Calculated properties

Mo2RhCo (space group P4/mmm); DFT (r2SCAN); cell length a 2.682 angstrom; cell parameter along the c axis 7.558 angstrom; density 10.80 g/cm^3; mean NN distance 2.630 angstrom
Hf2S (dihafnium sulfide) (space group P63/mmc); DFT (r2SCAN); cell length a 3.382 angstrom; cell parameter along the c axis 11.74 angstrom; density 11.11 g/cm^3; mean NN distance 2.627 angstrom; shortest bond length from Hf to its first coordination sphere 2.627 angstrom; first-shell Hf bond distance (max.) 2.627 angstrom [lab value: a = 3.37, c = 11.79 Å (anti-2Ha-NbS2 type), density = 11 g/cm³ (x-ray)]
CsIn3 (space group I-4m2); hybrid DFT (HSE06); cell length a 7.161 angstrom; cell parameter along the c axis 16.95 angstrom; density 5.472 g/cm^3; mean NN distance 3.196 angstrom; shortest bond length from Cs to its first coordination sphere 4.024 angstrom; first-shell Cs bond distance (max.) 4.658 angstrom [lab value: a = 7.047, c = 16.803 Å (diffraction)]
WNi5PtCu5 (space group Cm), under an applied pressure of 10 GPa; DFT (r2SCAN); cell length a 10.88 angstrom; b-axis length 3.612 angstrom; cell parameter along the c axis 6.870 angstrom; density 12.19 g/cm^3; mean NN distance 2.448 angstrom; shortest bond length from Pt to its first coordination sphere 2.521 angstrom